Formula	Space group	Theory	Remark	Heat of formation [eV/atom]	experimental value
Pt4S	#114	rev-vdW-DF2	doubtful: it includes the strain energy of another functional's geometry	0.15	-
Al5InNP3As2	#6	hybrid DFT (HSE06)	-	-0.54	-
WC-type MoC	-	DFT (LDA)	-	-0.27	formation enthalpy = -0.0435 eV/atom (simple hexagonal, 298 K)
Ti3TaCo4Al4	#25	DFT (LDA)	doubtful: it includes the strain energy of another functional's geometry	-0.30	-
FeCo2Ga	#225	DFT (r2SCAN)	-	-0.28	formation enthalpy = -103.2 kJ/mol (powder, 298 K, high-temperature direct synthesis calorimetry)
AgSnBi	#215	OFR2	doubtful: it includes the strain energy of another functional's geometry	0.11	-
LaInWO6	#149	hybrid DFT (HSE06)	-	-2.46	-
TiRu3CN3	#156	DFT-PBEsol	-	-0.03	-
LaIr2Ga2	#129	DFT-PBEsol	-	-0.71	-
Sc2InS	#160	r2SCAN+rVV10	doubtful: it includes the strain energy of another functional's geometry	-1.34	-
In6AlGaSb8	#38	DFT-PBEsol	-	-0.08	-
Ta8Ru3In	P4/mmm	r2SCAN+SOC	-	-0.18	-